optB88-vdW run on cubic NbZn2 (Fd-3m, No. 227) (remark: doubtful) finished: DOS at the Fermi level = 0.368 states/eV per atom
DFT-PBEsol run on trigonal CuMgO3Zn (P3m1, No. 156), using the MgCdZnO3 cell parameters finished: c13 = 35.07 GPa, c33 = 124.9 GPa, c44 = 33.59 GPa, largest single-site spin moment (m_max) = 0.450 μ_B
DFT-PBEsol run on monoclinic Co8PdRu (P2/m, No. 10), (010)-plane biaxial strain: -1% finished: mean atomic volume = 11 Å3/atom
WC run on monoclinic MoTaW6 (P2/m, No. 10), (001)-plane biaxial strain: -2% finished: electronic density of states near the Fermi level (within about 0.2 eV) = 0.416 states/eV per atom
HSEsol run on rhombohedral HNaO (R3m, No. 160), under +0.75% shear between [0001] and [11-20] finished: calculated energy band gap = 5.2 eV
DFT-PBEsol run on NaLiTa2O6 (R3) (remark: doubtful) finished: effective mass of electrons = 0.84 m0
DFT-PBE run on orthorhombic S2Se3Sn8Te3 (Pmm2, No. 25), (010)-plane biaxial strain: +2% finished: unit-cell edge length a = 4.434 Å, cell parameter along the b axis = 8.582 Å, cell length c = 12.82 Å, theoretical density = 5.558 g cm⁻³, average distance from each atom to its closest neighbor = 2.881 Å, d_min(Te–first shell) = 3.041 Å
PBE+U run on tetragonal Ba2FeNbO6 (P4/mmm, No. 123), P4/mmm configuration, 67% heteroatomic pairs (remark: doubtful: it includes the strain energy of another functional's geometry) finished: ΔE relative to the P4/mmm ordered structure (33% unlike pairs) = -18.89 meV/atom
DFT-PBEsol run on monoclinic GePdRu3Si3 (Pm, No. 6) finished: electronic density of states near the Fermi level (within about 0.2 eV) = 0.489 states/eV per atom
DFT (r2SCAN) run on orthorhombic CdHg2MgS4 (Pmm2, No. 25) finished: formation energy per atom = -0.7 eV per atom
DFT-PBEsol run on monoclinic As3Ga2In2P (Pm, No. 6), (001)-plane biaxial strain: -3.6% finished: energy relative to the unstrained structure = 26.77 meV/atom, direction-averaged in-plane stress σip (positive for tension) = -4.872 GPa
DFT-PBEsol run on monoclinic O6Si2Ti (C2, No. 5), (001)-plane biaxial strain: -1.6% finished: mean atomic volume = 14 Å3/atom
PBE+D3(BJ) run on monoclinic HfPtSe4 (P2/m, No. 10), (100)-plane biaxial strain: -1.6% finished: maximum first-shell bond length around platinum = 2.583 Å, lattice strain perpendicular to the (100) planes = 1.424 %
DFT (LDA) run on tetragonal CoFe2Ni (P4/mmm, No. 123), +1% uniaxial deformation along [001] finished: electronic density of states near the Fermi level (within about 0.2 eV) = 1.181 states/eV per atom, average vF = 2.315 10⁵ m/s, spin polarization near EF = -74.62 %, largest single-site spin moment (m_max) = 2.589 μ_B, energy relative to the unstrained structure = 0.423 meV/atom, uniaxial stress σ (positive in tension) = 1.067 GPa
DFT (LDA) run on tetragonal AlGa3 (I4/mmm, No. 139), at a pressure of 4 GPa finished: lowest optical phonon frequency at Γ (imaginary shown as negative) = 78.13 1/cm
DFT (r2SCAN) run on W2MoN3 (Amm2), +2% biaxial strain in the (001) plane, other dimensions held (remark: doubtful) finished: energy relative to the unstrained structure = 22.89 meV/atom
DFT (LDA) run on trigonal Bi4GeTe7 (P-3m1, No. 164) finished: calculated energy band gap = 0.3 eV; vs measured: band gap = 0.22 eV (0 K, intrinsic conductivity against temperature)
DFT-PBEsol run on orthorhombic Ga2In2SeTe3 (Fmm2, No. 42) finished: unit-cell edge length a = 6.573 Å, cell parameter along the b axis = 11.53 Å, cell length c = 11.66 Å, theoretical density = 6.243 g cm⁻³, average distance from each atom to its closest neighbor = 2.734 Å
DFT-PBE run on orthorhombic GeS3SeSn (Ima2, No. 46), (001)-plane biaxial strain: +1.5% finished: mean atomic volume = 24 Å3/atom
PW91 run on monoclinic GeN8Si5 (Pm, No. 6) finished: calculated energy band gap = 4.1 eV
DFT-PBEsol run on cubic B6Eu (Pm-3m, No. 221) (remark: doubtful) finished: electronic density of states near the Fermi level (within about 0.2 eV) = 0.361 states/eV per atom, spin polarization near EF = 85.86 %
DFT-PBEsol run on tetragonal Ba2FeMnO6 (P4/mmm, No. 123), uniaxial strain ∥ [100]: -2.4%, transverse dimensions constant finished: average distance from each atom to its closest neighbor = 2.086 Å, d_min(O–first shell) = 1.903 Å, maximum first-shell bond length around oxygen = 1.955 Å
DFT-PBE run on orthorhombic CdMg3S2Te2 (Cmm2, No. 35) finished: calculated direct band gap = 1.453 eV
PET-OMAD-S (machine-learned potential) run on monoclinic GeSi11 (C2, No. 5) finished: lowest optical phonon frequency at Γ (imaginary shown as negative) = 112.2 1/cm
DFT-PBEsol run on tetragonal O4TaY (P-4m2, No. 115) (remark: without LO-TO splitting) finished: highest-frequency Γ mode without LO–TO splitting = 664 1/cm; vs measured: O4TaY (C2/c): highest zone-centre phonon = 825 cm⁻¹ (powder, Raman at room temperature)
PET-OMat-S (machine-learned potential) run on spinel CdCr2S4 (Fd-3m, No. 227), (001)-plane biaxial strain: +1.5% finished: lowest optical phonon frequency at Γ (imaginary shown as negative) = 82.39 1/cm
DFT-PBE run on B3 MgTe finished: theoretical density = 3.659 g cm⁻³, average distance from each atom to its closest neighbor = 2.818 Å, unit-cell edge length a = 6.509 Å, shortest Mg–X distance (X any atom) = 2.818 Å; vs measured: a = 6.42 Å (zincblende); MgTe (hexagonal, P63mc): density = 3.86 g/cm³
GLLB-SC run on Sr3SiSe (P3m1), at 4 GPa finished: effective mass of electrons = 0.41 m0
SCAN run on monoclinic Co2NiPt (C2/m, No. 12), (001)-plane biaxial strain: +2.4% finished: electronic density of states near the Fermi level (within about 0.2 eV) = 0.760 states/eV per atom, average vF = 3.940 10⁵ m/s, spin polarization near EF = -56.05 %, largest single-site spin moment (m_max) = 2.050 μ_B
DFT-PBEsol run on orthorhombic S4SnTi (Imma, No. 74) finished: mean atomic volume = 22 Å3/atom
DFT (r2SCAN) run on monoclinic AlGaInO6Sc (Cm, No. 8), (001)-plane biaxial strain: -1.2% finished: reciprocal of the direction-averaged inverse hole effective mass = 2.629 m0
rSCAN run on monoclinic Al2GaLaSb4 (Cm, No. 8) finished: calculated energy band gap = 0.0 eV